DFT results

When LaPdIn4 (P2_1/m) is calculated with DFT-HSE06, the density of states within about 0.4 eV of the Fermi level is 0.294 states/eV per atom.
We ran PET-MAD-S 1.6 (machine-learned potential) on a neutral Hf antisite on the Ga site (next to 8 Ga and 4 Hf) in HfMoGa6 (P4/mmm) (32-atom cell, from the pure elements) and found that its formation energy is 1.2 eV.
When K4NiPdTe4 (C2/m) is calculated with DFT-r2SCAN, the formation energy is -0.9 eV per atom.
Measurements on undoped Ag3AuSe2 (I4132) find a band gap of 0.9 eV (powder, diffuse reflectance). We ran DFT-r2SCAN on Bi substituting for Se in fischesserite (Ag3AuSe2) (6.25% Bi) and found that its calculated widest gap near the Fermi level is 0.218 eV and its calculated gap between filled and empty levels is 0.000 eV.
Measurements on BeO (P63mc) find an electron affinity of 1.5 eV. We ran DFT-r2SCAN on a (110)-oriented surface of zinc-blende beryllium oxide (5.4 Å film) and found that its electron affinity is 1.2 eV.
We ran DFT-r2SCAN on WMoSi3C5 (R3m) and found that its lattice constant a is 6.195 Å and its lattice constant c is 41.02 Å.
When KNa2Au3AsP (R3m) is calculated with r2SCANh, the energy of mixing from KNa2Au3As2 and KNa2Au3P2 in the R-3m structure is 0.259 meV/atom.
We ran DFT-HSE06 on Pb substituting for Sn in Ag2HgSnSTe3 (Cm) (1 in 4) and found that its calculated widest gap near the Fermi level is 0.232 eV and its calculated gap between filled and empty levels is 0.232 eV.
We ran MACE-MPA-0 (machine-learned potential) on a (100)-oriented surface of trinickel silicide (I4/mmm) (3.5 Å film) and found that its surface energy is 2.2 J/m².
We ran DFT-PBEsol on a (10-10)-oriented surface of TaV2 (P6_3/mmc) (4.4 Å film) and found that its surface energy is 3.1 J/m².
We ran r2SCAN+rVV10 on BaMnIn3 (Pm-3m) and found that its net magnetic moment is 0.4 μB per atom.
When a (100)-oriented surface of Rh3In (Pmmn) (6.8 Å film) is calculated with DFT-HSE06, the density of states within about 0.2 eV of the Fermi level is 0.818 states/eV per atom.
When a (110)-oriented surface of Heusler YAu2In (Fm-3m) (9.7 Å film) is calculated with DFT (LDA), the work function is 4.2 eV.
We ran DFT-PBEsol on Mn substituting for Si in Y5Si3 (P63/mcm) (1 in 12) and found that its substitution energy is 3.2 eV.
When a (10-10)-oriented surface of TiCu2 (P6_3/mmc) (12.5 Å film) is calculated with HSE12, the work function is 3.7 eV.
When the (100) surface of Pt2AgZn2 (P4/mbm) (11.0 Å film) is calculated with r2SCAN+SOC, the calculated band gap is 0.0 eV.
When Zr3TiSi4O16 (C2) is calculated with LAK, the hole mass (harmonic mean over directions) is 1.612 m_e.
We ran DFT (LDA) on ScBiGa4Al2N8 (Pm) (remark: doubtful: it includes the strain energy of another functional's geometry) and found that its energy of mixing from BiGa2AlN4 and ScGa2AlN4 in the Ama2 structure is 14.75 meV/atom.
When a (100)-oriented surface of Fe5Ir4 (I4/mmm) (7.8 Å film) is calculated with DFT-r2SCAN, the surface energy is 2.8 J/m².
We ran PET-OMat-S (machine-learned potential) on LaYIrGa (Amm2) and found that its formation energy is -0.7 eV per atom.
When Pb substituting for Ti in Cr3Si-type Ti3Pt (1 in 24) is calculated with SevenNet-0 (machine-learned potential), the substitution energy is 1.1 eV.
We ran DFT-r2SCAN on Al substituting for Zn in Cu3Zn (P6_3/mmc) (1 in 6) (remark: doubtful) and found that its density of states within about 0.4 eV of the Fermi level is 0.256 states/eV per atom.
We ran DFT-PBEsol on a (100)-oriented surface of Pd4AgSn (C2/m) (8.4 Å film) and found that its surface energy is 1.7 J/m².
We ran DFT-PBEsol on a (001)-oriented surface of NiCuTe (P4/nmm) (11.5 Å film) and found that its surface energy is 0.5 J/m².